DFT results

We ran r2SCAN+rVV10 on Y5Bi3 (space group P6_3/mcm, #193) and found that its mean atomic volume is 29 Å3/atom. When Y5Bi3 (Pnma) is measured, the volume is 28.87 Å³/atom (diffraction).
We ran r2SCAN+rVV10 on VCu2Bi (space group I4/mmm, #139) and found that its mean atomic volume is 17 Å3/atom.
When ZrNO4 (space group P-1) is calculated with r2SCAN+rVV10, the mean atomic volume is 12 Å3/atom.
When YBe4Al (space group F-43m, #216) is calculated with DFT (r2SCAN), the mean atomic volume is 13 Å3/atom.
We ran hybrid DFT (HSE06) on BaYNiO4 (space group C2/m) and found that its mean atomic volume is 13 Å3/atom.
We ran r2SCAN+rVV10 on B2TeS2 (space group P-1, #2) and found that its mean atomic volume is 19 Å3/atom.
When CsPbBSe3 (space group P2_13, #198) is calculated with r2SCAN+rVV10, the mean atomic volume is 31 Å3/atom.
We ran r2SCAN+rVV10 on Te2S5 (space group P-1) and found that its mean atomic volume is 29 Å3/atom.
When Mn4Pd2Cu2N (space group I4/mmm, #139) is calculated with DFT (r2SCAN), the mean atomic volume is 13 Å3/atom.
When PtGe3 (space group R-3m, #166) is calculated with DFT (r2SCAN), the mean atomic volume is 20 Å3/atom.
We ran DFT (r2SCAN) on Pt4Ge (space group P4/nbm, #125) and found that its mean atomic volume is 16 Å3/atom.
We ran r2SCAN+rVV10 on BiIr2O7 (space group Imma) and found that its mean atomic volume is 13 Å3/atom.
When In2C (space group P2, #3) is calculated with DFT (r2SCAN), the mean atomic volume is 22 Å3/atom.
When MnSi2 (space group C2/m, #12) is calculated with DFT (r2SCAN), the mean atomic volume is 12 Å3/atom.
We ran r2SCAN+rVV10 on LaSnF5 (space group P2_1/m, #11) (NSP calculation) and found that its mean atomic volume is 17 Å3/atom.
When AgCu2AsO4 (space group C2/c, #15) is calculated with r2SCAN+rVV10, the mean atomic volume is 13 Å3/atom.
When MgTaN2 (space group P6_3/mmc, #194) is calculated with DFT (r2SCAN), the mean atomic volume is 10 Å3/atom.
We ran DFT (r2SCAN) on PdSO4 (space group C2/c) and found that its mean atomic volume is 14 Å3/atom.
When LiMnVO4 (space group Pnma, #62) is calculated with r2SCAN+U+rVV10, the mean atomic volume is 11 Å3/atom. Experimentally, LiMnVO4 (Cmcm) has a volume of 11.45 Å³/atom (297 K, diffraction).
When SrLaCrTcO6 (space group P21) is calculated with r2SCAN+U, the mean atomic volume is 12 Å3/atom.
When YCoIn2 (space group C2/m, #12) is calculated with DFT (r2SCAN), the mean atomic volume is 22 Å3/atom.
We ran DFT (r2SCAN) on Ta7Ge (space group F4_132, #210) (NSP calculation) and found that its mean atomic volume is 18 Å3/atom.
When Y2ZnRuO6 (space group Ibca) is calculated with DFT (r2SCAN), the mean atomic volume is 13 Å3/atom.
We ran DFT (r2SCAN) on YAl3N4 (space group Pca2_1, #29) and found that its mean atomic volume is 12 Å3/atom.